DFT results

Al₂GaBN₄ in Pm was studied in DFT-LDA, where its calculated min. direct gap equals 2.875 eV.

Measurements on ZnS (P63mc) find a band gap of 3.91 eV (2H, 2 K, gap at Gamma). Within HSE06 hybrid DFT, wurtzite zinc sulphide in P6₃mc is found to have a calculated min. direct gap of 3.457 eV.

Within evGW0@r2SCAN, MgBaSe₂ in Cmcm is found to have a calculated min. direct gap of 3.536 eV.

ZnRb₄As₂ in R3̄m was studied in PBE0, where its calculated min. direct gap equals 1.989 eV.

SrO2 in Immm (+1% uniaxial strain along [100]) was studied in DD-r2SCANH, where its calculated min. direct gap equals 6.168 eV.

Within optB86b-vdW+U, Cd3Zn3S2Se4 in P3m1 (+0.8% uniaxial strain along [1-100]) is found to have a calculated min. direct gap of 0.775 eV.

B₃P₂Sb in P3m1 was studied in PBEsol+SOC (remark: doubtful: the gap is so narrow that the bands may be crossed or inverted), where its calculated min. direct gap equals 1.455 eV.

Ga2B4As3Sb3 in P3m1 (+1% biaxial strain in the (0001) plane) was studied in HSE06 hybrid DFT, where its calculated min. direct gap equals 0.803 eV, its E(ε) − E(0) equals 2.664 meV/atom and its direction-averaged in-plane stress σ_ip (positive for tension) equals 2.232 GPa.

Within AM05, HfCa₆S₈ in Fm3̄m is found to have a calculated min. direct gap of 2.184 eV.

B₂CTe in I4̄2d (under an applied pressure of 5 GPa) was studied in HSE06 hybrid DFT, where its calculated min. direct gap equals 0.957 eV.

Within MVS, PdRb₂OSe in Imm2 ([010]–[001] shear strain: +5.4%) is found to have a calculated min. direct gap of 1.570 eV.

Within HSE06 hybrid DFT, InCd₂KSe₄ in I4̄2m (remark: doubtful: it relaxed to a cell whose proportions differ from the given one's by over 8%) is found to have a calculated min. direct gap of 1.663 eV.

ordered Sn₀.₅Ge₀.₅O₂ in Pmmm (uniaxially strained by +4.5% along [100], zero transverse strain) was studied in HSE06 hybrid DFT, where its calculated min. direct gap equals 2.078 eV, its E(ε) − E(0) equals 30.01 meV/atom and its uniaxial stress (tension positive) equals 18.85 GPa.

NaLi2BrI2 in I4/mmm (at 4 GPa) was studied in HSE06 hybrid DFT, where its calculated min. direct gap equals 5.618 eV.

Within HISS+SOC, Ca₂NH (calcium nitride hydride) in P3̄m1 is found to have a calculated min. direct gap of 3.132 eV.

hexagonal sodium phosphide was studied in SCAN, where its calculated min. direct gap equals 1.028 eV.

Within DD-RSH-CAM, Rh₂CdO₄ spinel (keeping the ZnRh₂O₄ lattice) is found to have a calculated min. direct gap of 3.879 eV.

Within HSE06+D3(BJ), In₃TlH₄Te₄ in P1 is found to have a calculated min. direct gap of 1.505 eV.

Measurements on LuVO4 (I41/amd) at ambient pressure find a band gap of 3.76 eV (optical absorption). Within DFT-LDA, scheelite lutetium orthovanadate (under an applied pressure of 10 GPa) is found to have a calculated min. direct gap of 2.493 eV.

Ag₂MgSiS₄ in I4̄ was studied in HSE06 hybrid DFT, where its calculated min. direct gap equals 3.222 eV and its harmonic mean of the directional hole effective masses equals 1.050 m_e.

SnHfS₄ in P3m1 (-1.5% (0001) biaxial strain) was studied in evGW0@r2SCAN, where its calculated min. direct gap equals 2.857 eV.

CsPdO6Br in P312 was studied in DD-RSH-CAM, where its calculated min. direct gap equals 5.017 eV.

ordered AlP₀.₄As₀.₆ in I4̄m2 was studied in HSE06 hybrid DFT, where its calculated min. direct gap equals 2.248 eV.

Within HSE06+D3(BJ), SeOF₂ (selenium oxydifluoride) in P1 (under an applied pressure of 1 GPa) is found to have a calculated min. direct gap of 6.072 eV.

In experiments on unstrained GeO2 (rutile, P42/mnm), the band gap is 4.68 eV (10 K, optical absorption). tetragonal germania (-1% [110] uniaxial strain) was studied in WC, where its calculated min. direct gap equals 1.784 eV.

RaS₂ in C2/c was studied in LDA (VWN), where its calculated min. direct gap equals 1.625 eV.

Within DFT (PBEsol), BaSrCa2P2O in I4mm (+0.5% uniaxial strain along [001]) is found to have a calculated min. direct gap of 0.677 eV.

rock salt barium telluride in Fm3̄m (+1.5% (001) biaxial strain, out-of-plane dimension fixed) was studied in DFT (PBEsol), where its calculated min. direct gap equals 1.831 eV.

TiCdCu₂S₂Te₂ in Fmm2 (under an applied pressure of 2 GPa) was studied in r2SCAN meta-GGA, where its calculated min. direct gap equals 0.580 eV.

Within HSE06+D3(BJ), ordered ZnSi₀.₅Ge₀.₅Se₃ in R3 (+1.5% [0001] uniaxial strain) is found to have a calculated min. direct gap of 1.143 eV, an E(ε) − E(0) of 0.639 meV/atom and a uniaxial stress (tension positive) of 0.619 GPa.

Within vdW-DF3-opt2, PbTi4O9 in C2 is found to have a calculated min. direct gap of 2.955 eV.

PbBrI in R3̄m was studied in LAK, where its calculated min. direct gap equals 2.595 eV.